r²SCAN+rVV10 gives orthorhombic Rb5CoSe4 [Cmc21, no. 36] a volume of 37.8 Å³ per atom.
r²SCAN+rVV10 gives tetragonal Sn2SF2 [I4/mmm, no. 139] a volume of 18.0 Å³ per atom.
r²SCANh predicts that cubic Ba4W3S7 [Fm-3m, no. 225] has a volume of 26.3 Å³ per atom.
r²SCANh predicts that triclinic V7SiO20 [P-1, no. 2] has a volume of 13.8 Å³ per atom.
r²SCANh predicts that triclinic GdAg7NbV7O8F32 [P1, no. 1] has a volume of 13.1 Å³ per atom.
r²SCAN gives orthorhombic TaWSi3P [Amm2, no. 38] a volume of 13.8 Å³ per atom.
r²SCAN predicts that rhombohedral Zr4C3O2 [R-3m, no. 166] has a volume of 12.6 Å³ per atom.
r²SCAN predicts that cubic thallium phosphide (TlP) [F-43m, no. 216] has a volume of 27.6 Å³ per atom.
r²SCAN+D4 predicts that rhombohedral Pt3Te [R-3, no. 148] has a volume of 20.3 Å³ per atom.
r²SCAN gives Pd2Se [I4/mmm] a volume of 20.7 Å³ per atom.
r²SCAN+rVV10 predicts that monoclinic ordered Ga0.5Al0.5GeTe0.25Se0.75 [P2/m, no. 10] has a volume of 25.1 Å³ per atom.
Experiment gives SrO (Fm-3m) a volume of 17.01 Å³/atom (diffraction). r²SCAN gives SrO [R3m] a volume of 17.2 Å³ per atom.
Measurements on As2S3 (P21/c) find a volume of 23.14 Å³/atom (diffraction). r²SCAN+rVV10 predicts that cubic arsenic trisulfide (As2S3) [Ia-3, no. 206] has a volume of 24.3 Å³ per atom.
r²SCAN gives Pt3Hg2Ga [P6/mmm] a volume of 19.6 Å³ per atom.
In experiments on Nb3Sb (Pm-3n), the volume is 18.24 Å³/atom (diffraction). MS2 gives Cr3Si-type Nb3Sb a volume of 18.2 Å³ per atom.
r²SCAN+rVV10 gives tetragonal CsCaAs [P4/nmm, no. 129] a volume of 36.3 Å³ per atom.